Crystal, Space group, System, Functional, Remark, Volume [Å3/atom], observed
Ni2SSe, P4mm, -, LDA, -, 15.7, -
Ba2ZnS3, Pnma, ε_biax = -0.5% in the (001) plane, PET-OMat-S (machine-learned potential), -, 27.4, unstrained Ba2ZnS3 (Pnma): volume = 26.74 Å³/atom (diffraction)
TaTiRu3Co3, P4mm, -, PET-OMat-S (machine-learned potential), -, 13.2, -
WReSe4, Cm, -0.8% biaxial strain in the (100) plane, PBE+D3(BJ), -, 19.5, -
MgPb, C2/m, -, PBEsol, -, 25.4, -
In3TeSeS, Cm, at a pressure of 4.5 GPa, r²SCAN+D3(BJ), -, 27.3, -
NbPtS4, P2/m, -, LDA, -, 18.2, -
HfVRe, Imma, +1% axial strain in the [100] direction, PET-MAD-S 1.6 (machine-learned potential), -, 16.6, -
B1 NaF, -, -, PBE+D3(BJ), -, 12.5, "volume = 12.44 Å³/atom (303 K, diffraction)"
VMo3Ge4Si4, Imm2, +2.4% biaxial strain in the (001) plane, r2SCAN, -, 14.6, -
CdZn4Te5, I-4m2, ε_biax = +1.5% in the (001) plane, PBE, -, 31.2, -
GaAlSb2, P-4m2, -, rSCAN, -, 29.1, -
rhombohedral BaTiO3, -, +1.6% axial strain in the [0001] direction, PBE, -, 13.7, unstrained BaTiO3 (R3m): volume = 12.84 Å³/atom (diffraction)
NbMoS3Se, P3m1, -, PBE+D3(BJ), -, 18.5, -
LiSbO2, P3m1, -, LDA, -, 14.2, -
MgPbAs2, P3m1, -, PET-OMAD-S (machine-learned potential), -, 28.9, -
CdZnSi4O10, Amm2, -, PBEsol, -, 10.1, -
PbC2O4, P-1, ε_biax = -1% in the (001) plane, rev-vdW-DF2, -, 13.1, -
Y2GeSiO7, Cm, -1.5% biaxial strain in the (010) plane, MACE-MPA-0 (machine-learned potential), -, 13.8, -
MoTi2C2Si, P-6m2, -, PBE, -, 12.0, -
NiAgAl3, P3m1, ε_biax = +1.2% in the (0001) plane, EAM (force field), doubtful: it relaxed to a cell whose proportions differ from the given one's by over 8%, 17.4, -
BaSrTi2O6, Pm, -, rigid-ion Morse (force field), doubtful, 12.4, -
Ge3Si3N8, P-6, ε_biax = +1.5% in the (0001) plane, PET-OMAD-S (machine-learned potential), -, 11.6, -
hexagonal Y2O3, P-3m1, ε_biax = -2% in the (10-10) plane, PBEsol, -, 13.1, unstrained Y2O3 (Ia-3): volume = 14.89 Å³/atom (diffraction)
Rb2InCuCl6, Fm-3m, ε_biax = -2.4% in the (001) plane, PET-OMAD-S (machine-learned potential), -, 24.5, -
willemite-II Si3N4, I-43d, -1% uniaxial strain along [111], PBEsol, -, 9.5, "unstrained Si3N4 (P63/m): volume = 10.39 Å³/atom (200 K, diffraction)"
Cs2AgTaS4, Fddd, -, r2SCAN, -, 33.3, volume = 32.40 Å³/atom (diffraction)
ZrTaW2Si8, C222, -, PET-OMat-S (machine-learned potential), -, 14.6, -
BiRu2AsO6, R3, at a pressure of 6 GPa, rev-vdW-DF2, -, 11.5, -
IrNi3Ge2Si2, Pm, -, LDA, -, 12.9, -
RbPdCoF5, Imma, -, PBE+U, -, 16.9, -
Zn2SnO4, Pbam, ε_biax = -0.5% in the (001) plane, r2SCAN, -, 11.5, -